compound; symmetry; case; lab value; functional; remark; electron affinity χ [eV]
rock-salt YN; Fm-3m; (001) surface, 14.6 Å film; -; DFT (LDA); -; 3.41
Bi2Te3 (bismuth telluride); -; point defect V_{Te}^{×} (3-fold site) in a sheet, cell size N_atoms = 35; -; r2SCAN+D4; -; 4.37
(100) Ca1 Mg2 S5 Sn2 surface; I4/mmm; thickness t = 8.0 Å; -; PW91; -; 3.11
gamma-GaSe; R3m; sheet, 1 layer; GaSe (phase not stated): electron affinity = 3.35 eV; LDA+SOC; -; 4.10
GaAlNP; P3m1; (11-20) surface, 8.6 Å film; -; hybrid DFT (HSE06); -; 3.23
(010) Sb4 Se1 Te5 surface; Cm; thickness t = 4.2 Å; -; DFT (PBEsol); -; 3.62
bulk Janus 3R-MoSSe; -; atomically thin sheet, number of layers: 1; -; PW91; doubtful; 4.36
Ta2O5 (tantalum pentoxide); Cmmm; (010)-oriented surface, thickness t = 6.5 Å; Ta2O5 (phase not stated): electron affinity = 3.2 eV; PBE0@PBE; -; 2.77
NaCl (sodium chloride); -; (001)-oriented surface, thickness t = 5.6 Å; NaCl (Fm-3m): electron affinity = 0.8 eV (published photoelectric threshold minus luminescence-excitation gap); SCAN; -; 1.25
InTeI; P21/c; sheet, 1 layer; -; r2SCAN+rVV10; -; 4.43
(100) Cd3 Se1 Te2 surface; Imm2; thickness t = 4.5 Å; -; HSE06@PBE; -; 3.21
S1 Se1 Sn1; -; atomically thin sheet; -; RPBE+D3; doubtful; 4.95
(11-20) Cd2 Pb2 S5 Sn1 surface; R3m; thickness t = 6.0 Å; -; DFT (PBEsol); -; 4.39
rock-salt NaF; Fm-3m; (001) surface, 4.7 Å film; -; PW91; -; 1.34
(001) rutile vanadium dioxide surface; P4_2/mnm; thickness t = 4.3 Å; -; DFT (r2SCAN); -; 5.13
S1 Te1 W1; P-3m1; atomically thin sheet, N = 5 layers; -; HSE06@PBE; doubtful; 4.46
(11-20) CuPt-ordered InGaP2 surface; -; thickness t = 6.0 Å; -; DFT (LDA); -; 5.04
(110) 3C-silicon carbide surface; F-43m; 15.5-Å-thick slab passivated with hydrogen; -; DFT (LDA); -; 3.57
(010) marcasite-type ruthenium ditelluride surface; Pnnm; thickness t = 6.4 Å; -; HSE06@PBE; -; 4.75
In5GaSe6; -; sheet; -; PBE0@PBE; doubtful; 3.85
(001) Cd2 I1 P3 surface; C2/c; thickness t = 3.7 Å; -; DFT (PBEsol); -; 3.69
ZnS (zinc sulfide); -; (10-10) thin film, around 13 angstroms thick, outermost sulfur swapped out for selenium; -; DFT (PBE); -; 3.82
GaAs (gallium arsenide); -; (110)-oriented surface, thickness t = 8.2 Å; electron affinity = 4.07 eV (single crystal, (110) face, photoelectric threshold minus gap); MS2; -; 3.96
InSb (indium antimonide); -; (110)-oriented surface, thickness t = 18.4 Å; electron affinity = 4.59 eV (single crystal, (110) face, photoelectric threshold minus gap); DFT (PBEsol); -; 4.17
(11-20) CuPt-type InAlP2 surface; -; thickness t = 6.0 Å; -; DFT (LDA); -; 5.11
Sc2TiSiO7; Cm; (010) surface, 13.0 Å film; -; DFT (PBEsol); -; 2.50
LiGaS2 (lithium thiogallate); P-3m1; (10-10)-oriented surface, thickness t = 18.3 Å; -; PW91; -; 4.96
LaLuO3 (lanthanum lutetium oxide); P3m1; (11-20)-oriented surface, thickness t = 7.5 Å; -; DFT (PBEsol); -; 1.37
KCl (potassium chloride); -; (110)-oriented surface, thickness t = 20.3 Å; KCl (Fm-3m): electron affinity = 0.38 eV (single crystal, additively coloured crystal with K colloids, 300-450 C, assuming metal work function 2.2 eV, electronic conductivity temperature dependence); PBE+D3(BJ)-ATM; -; 1.38
(010) Mg2 N6 Si3 Zn1 surface; Cm; thickness t = 9.2 Å; -; HSE06@PBE; -; 3.05
AgAlTe2 (silver aluminum telluride); P3m1; (11-20)-oriented surface, thickness t = 6.6 Å; -; DFT (PBE); -; 4.61
(010) Cu1 Ga1 Se1 Te1 surface; Cc; thickness t = 8.3 Å; -; RPBE; -; 3.58